Simulation summary

| Crystal | Symmetry | Case | Theory | Remark | Result | measured |
|---|---|---|---|---|---|---|
| Ba3SrMo4O16 | P1 | nitrogen dopant on an oxygen site (site 16 of 16), 1 out of 32 | GGA-PBEsol | - | calculated maximum bandgap in the neighbourhood of the Fermi energy 2.711 eV; calculated gap between the highest occupied and lowest unoccupied levels 0.479 eV | - |
| rock-salt SrS | Fm-3m | neutral H interstitial, 32-atom cell | HSE06@PBE | doubtful | calculated maximum bandgap in the neighbourhood of the Fermi energy 1.496 eV | undoped SrS (face-centred cubic, Fm-3m): band gap 4.3 eV |
| Zn3CdAs8 | C222 | - | PBE+D3(BJ) | - | calculated maximum bandgap in the neighbourhood of the Fermi energy 0.292 eV; calculated gap between the highest occupied and lowest unoccupied levels 0.292 eV | - |
| TiSiC2 | P3m1 | - | HSE03 | - | calculated maximum bandgap in the neighbourhood of the Fermi energy 1.649 eV; calculated gap between the highest occupied and lowest unoccupied levels 1.649 eV | - |
| W2MoS4Se2 | - | sheet | HSE | - | calculated maximum bandgap in the neighbourhood of the Fermi energy 2.283 eV; calculated gap between the highest occupied and lowest unoccupied levels 2.283 eV | - |
| laurite (RuS2) | - | bromine dopant on a sulfur site, 1 out of 16 | r2SCAN+rVV10 | doubtful: the moment doesn't fit the electron count, so bands are partly filled on this k-mesh | calculated maximum bandgap in the neighbourhood of the Fermi energy 0.204 eV; calculated gap between the highest occupied and lowest unoccupied levels 0.000 eV | undoped RuS2 (Pa-3): band gap 1.3 eV |
| matlockite (PbFCl) | P4/nmm | neutral fluorine vacancy, supercell size: 24 atoms | HSE06@PBE | - | calculated maximum bandgap in the neighbourhood of the Fermi energy 3.108 eV; total magnetization of the cell 1 μ_B; highest spin moment of any atom 0.070 μ_B | undoped PbFCl (P4/nmm): band gap 5.2 eV (single crystal, reflection spectroscopy) |
| Al2SeS | P-6m2 | under +1.5% of biaxial strain in the (0001) plane (on the ordered crystal's own axes) | HSEsol | - | calculated maximum bandgap in the neighbourhood of the Fermi energy 1.843 eV; calculated gap between the highest occupied and lowest unoccupied levels 1.843 eV | - |
| ScTlS2 | P6_3/mmc | arsenic dopant on a sulfur site, 1 out of 16 | LAK | - | calculated maximum bandgap in the neighbourhood of the Fermi energy 1.312 eV; calculated gap between the highest occupied and lowest unoccupied levels 0.000 eV | undoped ScTlS2 (P63/mmc): band gap 1.51 eV (optical) |
| anatase-type ZrO2 | - | - | HSEsol | - | calculated maximum bandgap in the neighbourhood of the Fermi energy 5.477 eV; calculated gap between the highest occupied and lowest unoccupied levels 5.477 eV | ZrO2 (phase not stated): band gap 5.8 eV (indirect) |
| Al5PAs3Sb | Imm2 | neutral As vacancy (site 2 of 3), 30-atom cell | GGA-PBE | doubtful: the moment doesn't fit the electron count, so bands are partly filled on this k-mesh | calculated maximum bandgap in the neighbourhood of the Fermi energy 0.305 eV; calculated gap between the highest occupied and lowest unoccupied levels 0.000 eV | - |
| Mg2SSe | R3m | - | HSE06@PBE | - | calculated maximum bandgap in the neighbourhood of the Fermi energy 3.700 eV; calculated gap between the highest occupied and lowest unoccupied levels 3.700 eV | - |